Calculated properties

crystal, space group, system, method, result, measured
LaBiAl2O6, P4/mmm, -, GGA-PBEsol, average electron effective mass 0.41 m_0, -
K2SiO3, Cmc21, -, HSE06@PBE, theoretical bandgap 5.58 eV, -
Hf3Zr2O10, R-3m, +4.5% biaxial strain in the (10-10) plane, GGA-PBEsol, strain perpendicular to the (10-10) plane -4.471 %, -
CdPbSSe, Cm, -, PET-OMat-S (machine-learned potential), incompressibility 23 GPa, -
ordered Sn0.5Si0.5O2, Cmmm, -, GGA-PBE, "lowest optical phonon frequency at Γ (imaginary shown as negative) 142.2 cm-1; relative permittivity ε_r (electronic contribution, averaged over directions) 4.152", -
HfSiO4, F-43m, "-2.4% biaxial strain in the (001) plane, other dimensions held", GGA-PBEsol, ΔE vs. the undeformed cell 19.87 meV atom⁻¹; average in-plane stress (tensile positive) -6.032 GPa, -
InAl2N3, Immm, -, PET-MAD-S 1.6 (machine-learned potential), volume per atom 9.8 A^3/atom, -
double perovskite Ba2CoMoO6, -, -2% biaxial strain in the (001) plane, r²SCAN, net spin moment 0.30 μB/atom, -
B2 RuAl, -, +1% biaxial strain in the (111) plane, GGA-PBEsol, electronic density of states near the Fermi level (within about 0.2 eV) 0.805 states/eV per atom; mean magnitude of the group velocity on the Fermi surface 5.500 10⁵ m/s; ΔE vs. the undeformed cell 3.498 meV atom⁻¹; average in-plane stress (tensile positive) 4.319 GPa, -
PbFCl, P63/mmc, +0.5% uniaxial strain along [0001], GGA-PBE, volume per atom 22.0 A^3/atom, unstrained PbFCl (P4/nmm): volume = 20.40 Å³/atom (diffraction)
Zr2Ti2VN5, R3m, +3% shear strain between [11-20] and [0001], PET-OMat-S (machine-learned potential), ΔE vs. the undeformed cell 4.881 meV atom⁻¹; σ_shear 5.008 GPa, -
NbFeSb, F-43m, -, PET-OMat-S (machine-learned potential), incompressibility 145 GPa, -